Simulation summary

| compound | symmetry | case | experimental value | method | remark | electron affinity [eV] |
|---|---|---|---|---|---|---|
| ordered Ge₀.₂₅Si₀.₇₅ | R3m, rhombohedral | (11-20) surface plane, d_slab = 5.8 Å, hydrogen termination | - | PBE | - | 3.27 |
| CO2 | P3221 | (0001) surface, 7.7 Å film | - | PBEsol | - | 3.92 |
| α-As2Te3 | C2/m | sheet, 1 layer | - | r2SCAN | - | 4.14 |
| ordered Si₀.₅Ge₀.₂₅Sn₀.₂₅ | Pmma, orthorhombic | (100) surface plane, d_slab = 4.0 Å, hydrogen termination | - | PBE | - | 3.46 |
| 3R-gallium selenide | - | sheet, N = 2 layers | GaSe (phase not stated): electron affinity = 3.35 eV | PBE+D3(BJ) | - | 3.97 |
| ordered SnS₁.₅Te₀.₅ | Imm2, orthorhombic | (010) surface plane, 8.0 Å thin film | - | PBE | - | 5.20 |
| cubic aluminum antimonide | - | (110) surface plane, 4.4 Å thin film | electron affinity = 3.65 eV (single crystal, (110) face, photoelectric threshold minus gap) | r2SCAN | - | 3.69 |
| SnMg₂S₃ | P-3m1, trigonal | (10-10) surface plane, 9.8 Å thin film | - | r²SCAN+D3(BJ) | - | 3.03 |
| InS | - | sheet | - | PBE+D3(BJ) | - | 4.43 |
| HgK₄P₂ | R-3m, rhombohedral | (11-20) surface plane, 5.6 Å thin film | - | PBE | - | 1.49 |
| ordered Mo₀.₇₅W₀.₂₅Se₂ | - | sheet | - | PBEsol | - | 3.76 |
| ordered In₀.₅Ga₀.₅Se | R3m, rhombohedral | sheet, N = 2 layers | - | PBEsol+D3 | doubtful | 4.17 |
| chalcopyrite copper aluminum disulfide | - | (110) surface plane, 9.4 Å thin film | - | LDA | - | 4.32 |
| LaAsO₃ | P2₁/m, monoclinic | (001) surface plane, 12.1 Å thin film | - | PBE | - | 2.35 |
| VAlC₂ | P6₃mc, hexagonal | (10-10) surface plane, 14.3 Å thin film | - | PBEsol | - | 5.15 |
| Ta2O5 | Cmmm | (110) surface, 11.1 Å film | Ta2O5 (phase not stated): electron affinity = 3.3 eV | PBE | - | 4.10 |
| Al2S3 | R-3c | (10-11) surface, 7.5 Å film | - | PBE+D3 | - | 4.14 |
| ordered Cd₀.₅Zn₀.₅Cl₂ | C2/m, monoclinic | sheet, N = 2 layers | - | r2SCAN | - | 3.65 |
| SnPbSSe | R3m, rhombohedral | (11-20) surface plane, 8.5 Å thin film | - | PBEsol | - | 3.56 |
| In₃NAs₂ | Imm2, orthorhombic | (100) surface plane, 6.0 Å thin film | - | HSE03 | - | 4.20 |
| MnZnCl4 | C2/m | sheet, 2 layers | - | vdW-DF | - | 4.44 |
| ordered InTe₀.₅Se₀.₅ | R3m, rhombohedral | sheet, 1 ML | - | PBE+D3 | doubtful | 4.26 |
| TiSnO4 | I-4m2 | (100) surface, 3.8 Å film | - | PBE | - | 4.93 |
| sphalerite-type cadmium telluride | - | (110) surface plane, 7.0 Å thin film | CdTe (F-43m): electron affinity = 4.28 eV | RPBE+D3 | - | 3.55 |
| α-quartz SiO2 | P3221 | (0001) surface, 5.5 Å film | SiO2 (amorphous): electron affinity = 0.9 eV (298 K) | r2SCAN | - | 4.59 |
| Cd₂AsCl | P3m1, trigonal | (11-20) surface plane, 6.7 Å thin film | - | PBE | - | 4.24 |
| trigonal tellurium | - | (0001) surface plane, 6.0 Å thin film | Te (hexagonal, P3121): electron affinity = 4.44 eV | PBE | - | 5.20 |
| ZrGeO₄ (zirconium germanate) | Cmmm, orthorhombic | (100) surface plane, 9.8 Å thin film | - | PBEsol | - | 6.96 |
| ZrOS (zirconium oxysulfide) | P2₁3, cubic | (001) surface plane, 5.7 Å thin film | - | PBEsol | - | 3.21 |
| alpha-lithium oxide | - | (111) surface plane, 8.0 Å thin film | - | PBE | - | 1.01 |
| ordered Cd₀.₇₅Zn₀.₂₅S₀.₂₅Se₀.₇₅ | Cm, monoclinic | (010) surface plane, 10.4 Å thin film | - | WC | - | 4.15 |
| HfSiO₄ (hafnium silicate) | Cmmm, orthorhombic | (010) surface plane, 9.8 Å thin film | - | HSE06@PBE | - | 5.10 |